compound; symmetry; case; theory; remark; result; expt.
Au₂AgSn; Cmcm; (110)-oriented surface, 10.2-Å-thick slab; optB86b-vdW; doubtful; vacuum work function 4.76 eV; -
HfTiSiGe; P1; neutral Hf vacancy (next to 3 Ge and 4 Si), 32-atom cell, from the pure elements; SevenNet-l3i5 (machine-learned potential); -; defect formation energy 2.81 eV; -
ScSbSeTe₂; R3m; sheet, 3L; PBE+D3(BJ); -; energy of cleavage 0.81 J m⁻²; -
ordered Sn₀.₅Ge₀.₂₅Si₀.₂₅; C2/m; (001)-oriented surface, H-terminated 15.0 Å slab; DFT (PBE); -; "z_max − z_min of the non-H nuclei in the slab 13.11 angstrom; minimum pair distance r_min (H atoms omitted) 2.457 angstrom"; -
PtAuSn8; -; (010) film, about 12 Å thick (on the ordered crystal's own axes), with Ga for the outermost Sn; DFT (PBE); -; "⟨dNN⟩ 2.740 angstrom; thickness d from the bottommost to the topmost atom 7.890 angstrom; nearest-neighbour distance from a substitution site to the rest of the slab 2.610 angstrom"; -
HfZrCSe; R3m; P substituting for Se, under -2.4% of biaxial strain in the (0001) plane, 14.3% P; DFT (PBEsol); -; electronic density of states near the Fermi level (within about 0.4 eV) 0.287 states/eV per atom; -
TiHfCN; P4/mmm; -; PET-MAD-S 1.6 (machine-learned potential); -; mean atomic volume 11.1 Å^3/atom; -
YSc₂N₃; Cmcm; (001)-oriented surface, 9.3-Å-thick slab; r2SCAN+D3(BJ)-ATM; -; E_surf 1.32 J m⁻²; -
ordered Zr₀.₅Ti₀.₅N; R3̄m; (101̄0)-oriented surface, 5.4-Å-thick slab; DFT (PBE); -; vacuum work function 3.80 eV; -
ordered Mg₀.₂Zn₀.₈S; I4̄; -; DFT (PBEsol); -; me* 0.19 m₀; -
Al2O3; Pbcn; (100) surface, 3.5 Å film; DFT (PBE); -; theoretical min. direct gap 3.051 eV; bulk Al2O3 (R-3c): band gap = 9.57 eV (at an unstated temperature, by vacuum ultraviolet spectroscopy)
ScAlSb₂; R3m; neutral scandium antisite on the aluminum site (Sc_Al), 28-atom supercell, referenced to the pure elements; DFT (r2SCAN); doubtful: it includes the strain energy of another functional's geometry; defect formation energy -0.88 eV; -
In₃NPAs; P3m1; substitutional silicon on the arsenic site (Si_As), 1 of 9 replaced; r2SCAN+D3(BJ)-ATM; -; electronic density of states near the Fermi level (within about 0.4 eV) 0.099 states/eV per atom; -
NbIn₃N₄; Pm3̄m; neutral niobium antisite on the indium site (Nb_In), 32-atom simulation cell; DFT (PBEsol); -; "average outward movement of the atoms coordinating the defect site -0.077 angstrom; max. displacement of host atoms 0.310 angstrom"; -
ordered Ba₀.₅Sr₀.₅Zr₀.₅Ti₀.₅O₃; Pm; -; rev-vdW-DF2; -; direction-averaged hole mass mh (harmonic mean) 1.376 m₀; -
corundum-type In2O3; R-3c; neutral H interstitial, 40-atom cell, O-rich; revPBE+D3(BJ); doubtful: it includes the strain energy of another functional's geometry; defect formation energy 0.69 eV; -